Mg2NiZn3 [P6_3/mmc] was studied in r2SCAN, for the best-conducting or the mean polarisation, where its lowest plasmon energy for the electric field along the most conductive direction or averaged over directions equals 12.94 eV.

Within DFT-PBEsol, PtAsS [P2_13] (wavelength: 633, thickness: 200) is found to have a minimum plasma energy over polarizations of 3.38 eV, a ratio of the two largest principal plasma energies (smaller/larger) of 1, a reflectance at 633 nm of 34 %, a LSPR quality factor −ε′/ε″ (λ = 633 nm) of 0.00, a CIELAB lightness of 70 and an a* of -6.

Within DFT-r2SCAN, CsAsF4 (cesium tetrafluoroarsenate(III)) [P2_1] is found to have a max. thickness-shear k² of 5.1 %.

Within DFT-HSE06, Bi4Ti3O12 (bismuth titanate) [I4/mmm] is found to have a calculated energy gap of 2.84 eV. Measurements on Bi4Ti3O12 (phase not stated) find a band gap of 3.1 eV.

LaAcO2F2 [P-4m2] was studied in DFT-r2SCAN, where its net spin moment equals 0.00 μ_B/atom.

Ba2MgCdTe4 [Pmc21] was studied in DD-RSH-CAM with spin-orbit coupling, where its calculated DD-RSH-CAM minimum direct gap minus fundamental gap equals 0.00 eV.

AlHS2 [Cc] was studied in DFT-r2SCAN, where its mass per unit volume equals 1.97 g cm⁻³, its energy above the lowest-energy combination of other phases equals 22 meV per atom and its cohesive energy Ec equals 3.78 eV/atom.

Within PBEsol, Reuss's bound at 300 K, MnP-type palladium monogermanide [Pnma] is found to have a bulk modulus in the Reuss approximation at room temperature calculated with the PBEsol functional of 136 GPa.

Within DFT-r2SCAN, Sc4Se4S [C2/m] is found to have a ΔEf of -1.99 eV/atom.

PNS [I2_12_12_1] was studied in r2SCAN+rVV10, where its ΔEf equals -0.23 eV/atom.

La3Y4Pd2Ag3 [P4/mmm] (NM calculation) was studied in DFT-r2SCAN, where its mean atomic volume equals 25.7 Å3/atom.

Within r2SCAN+rVV10, TlLaCd3Se5 [P3m1] is found to have a calculated direct gap Eg^dir of 1.19 eV.

Within DFT-r2SCAN, Ca3Pd2Zn4Ga5 [Immm] is found to have a mass per unit volume of 6.14 g cm⁻³, an energy above the lowest-energy combination of other phases of 32 meV per atom, a cohesive energy Ec of 2.99 eV/atom and an electronic density of states at the Fermi level N(EF) of 0.42 per eV per atom.

Li3TmCuO4 [Pmm2] was studied in DFT-r2SCAN, where its ΔEf equals -2.23 eV/atom.

Rb2NaSbF6 [Fm-3m] was studied in DFT-r2SCAN, where its mean atomic volume equals 17.5 Å3/atom.

Ba6PdPt [P312] was studied in DFT-r2SCAN, where its ΔEf equals -0.47 eV/atom.

CaAuN [P4_2/mmc] was studied in DFT-HSE06, where its HSE06 band gap equals 0.49 eV.

Within DFT-r2SCAN, BaMg2S3 [Cc] is found to have a ΔEf of -1.83 eV/atom.

NaTaTe2 [P6_3/mmc] was studied in r2SCAN+rVV10 with independent particles and G0W0's gap, at long wavelengths, where its zero-frequency birefringence at the independent-particle level equals 0.828 and its n(0) (IPA) equals 3.63.

Within at 0 K, r2SCAN, CsBaRhH6 [F-43m] is found to have a largest clamped electro-optic coefficient of 8.59 pm/V, a n³r^S in the optimum orientation of 54.3 pm/V and a maximum clamped EO figure of merit n³r/εr (εr in the field direction) of 5.64 pm/V.

Within r2SCAN+rVV10, K3BN2 [P4_2/mnm] is found to have a mean atomic volume of 19.1 Å3/atom.

Within r2SCAN+rVV10, CsNaSe [P4/nmm] is found to have a mean atomic volume of 32.8 Å3/atom. When it is measured, the volume is 33.56 Å³/atom (diffraction).

Within the Bethe-Salpeter equation (on r2SCAN's bands), Cs2ZnBr4 (cesium tetrabromozincate) [Pnma] is found to have a BSE binding energy of the lowest singlet exciton of 0.803 eV, an energy of the first bright exciton relative to the lowest singlet exciton of 0.000 meV, an energy of the first non-dark singlet exciton relative to the lowest singlet of 0.000 meV, a first bright exciton's total oscillator strength of 1.42 per nm³, an oscillator strength of the first bright exciton along its strongest polarization direction of 4.2 per nm³ and a ΔEST of 318.9 meV.

Within DFT-r2SCAN, K3CuW2O8 [P-1] is found to have a mass per unit volume of 4.65 g cm⁻³, an energy above the lowest-energy combination of other phases of 74 meV per atom and a cohesive energy Ec of 5.32 eV/atom.